Simulation summary

HSE gives Ni4Sn5Ge3 (space group P-43m) a V/N of 18.2 Å3/atom.
GGA-PBEsol predicts that AuPt$_5$ (space group P4/mmm) (+1.2% (001) biaxial strain) has a density of electronic states g(E) within roughly 0.2 eV on either side of the Fermi level of 1.477 states/eV per atom, a strain energy of 2.395 meV per atom and a mean biaxial stress (tension positive) of 1.999 GPa.
GGA-PBEsol gives ordered In$_{1.5}$Ga$_{0.5}$BP$_3$ (space group P3m1) an isotropic shear modulus μ (Hill approximation) of 38.82 GPa, a Hill-averaged Young's modulus of 100.5 GPa, a c$_{11}$ of 120.5 GPa, a c$_{12}$ of 54.11 GPa, a c$_{13}$ of 47.23 GPa and a c$_{33}$ of 209.2 GPa.
HSE gives ordered In$_{1.5}$Al$_{0.5}$O$_3$ (space group P$\bar{6}$m2) ([11$\bar{2}$0] axis strained by +1.6%, remaining dimensions unchanged) a calculated E$_g$ (direct) of 3.126 eV, a strain energy of 2.412 meV per atom and a stress along the uniaxial loading direction (positive for tension) of 4.263 GPa.
GFN1-xTB (tight binding) predicts that Al$_2$Ga$_3$P$_6$Tl (space group P3m1) has an isotropic shear modulus μ (Hill approximation) of 31.73 GPa, a Hill-averaged Young's modulus of 81.44 GPa, a c$_{11}$ of 106.3 GPa, a c$_{12}$ of 45.08 GPa, a c$_{13}$ of 32.38 GPa and a c$_{33}$ of 132.2 GPa.
r²SCAN gives Ni$_2$O$_4$Pb (space group Fd$\bar{3}$m) a density of 7.898 g/cc, an average nearest-neighbor distance of 2.055 angstrom, a lattice parameter a of 8.678 angstrom and a mean Pb-site bond distance (CN = 4) of 2.107 angstrom.
MACE-MPA-0 (machine-learned potential) predicts that BCaO$_3$ (space group P1) has a ΔE$_f$ of -2.57 eV/atom.
GGA-PBEsol predicts that CdSe (space group I4/m) has a V/N of 33.5 Å3/atom. Experimentally, CdSe (P63mc) has a volume of 28.05 Å³/atom (diffraction).
r²SCAN predicts that As$_4$CaMg$_5$ (space group P$\bar{3}$m1) (-4.5% (10$\bar{1}$0) biaxial strain) (remark: without LO-TO splitting) has a top zone-centre optical mode of 312 cm^-1.
AM05 gives NbRh$_2$Sn (space group I4/mmm) a density of electronic states g(E) within roughly 0.4 eV on either side of the Fermi level of 0.682 states/eV per atom.
GW (G₀W₀@r2SCAN) gives ordered GaSb$_{0.25}$P$_{0.75}$ (space group P$\bar{4}$3m) a calculated bandgap energy of 1.16 eV.
r2SCAN-L gives CoNiO$_2$ (space group R$\bar{3}$m) (+2.4% (0001) biaxial strain) a V/N of 9.9 Å3/atom.